Simulation summary

Calculations on Pd4Co2As3 (Amm2) with r²SCAN yield a bulk modulus of 175 GPa.

Calculations on CuC2N4H3 (P21/c) with r2SCAN+rVV10 yield a bulk modulus of 37 GPa.

With r²SCAN, we obtain for InSc16Ge7Se32 (P-43m) a bulk modulus of 55 GPa.

With r²SCAN, we obtain for LaNiO3 (R-3c) a bulk modulus of 187 GPa. Experimentally, it has a bulk modulus of 188 GPa (powder, room-temperature measurement).

Calculations on FeCoLa2Sr2O8 (Amm2) with r²SCAN yield a bulk modulus of 154 GPa.

Calculations on Ir2Ti (I41/amd) with r²SCAN yield a bulk modulus of 286 GPa.

Calculations on Pt2Te3 (R-3m) with r2SCAN+D4 yield a bulk modulus of 61 GPa.

With r²SCAN, we obtain for Mg4BaGe3 (P4/mmm) a bulk modulus of 52 GPa.

Calculations on TaSnS2 (P63/mmc) with r²SCAN yield a bulk modulus of 80 GPa.

Calculations on Sn2RuLu2 (Pbam) with r²SCAN yield a bulk modulus of 93 GPa.

With r²SCAN, we obtain for AgLaSrS3 (C2/m) a bulk modulus of 56 GPa.

With r²SCAN, we obtain for Pd6LiTe (I4/mmm) a bulk modulus of 143 GPa.

Calculations on Zr2Y2N3 (C2/m) with r²SCAN yield a bulk modulus of 159 GPa.

Calculations on InPd3Ti (P4/mmm) with r²SCAN yield a bulk modulus of 156 GPa.

With GGA-PBEsol, we obtain for Ba2V5O9 (P4/mmm) a bulk modulus of 207 GPa.

With r²SCAN, we obtain for In2Mg4N (I41/amd) a bulk modulus of 66 GPa.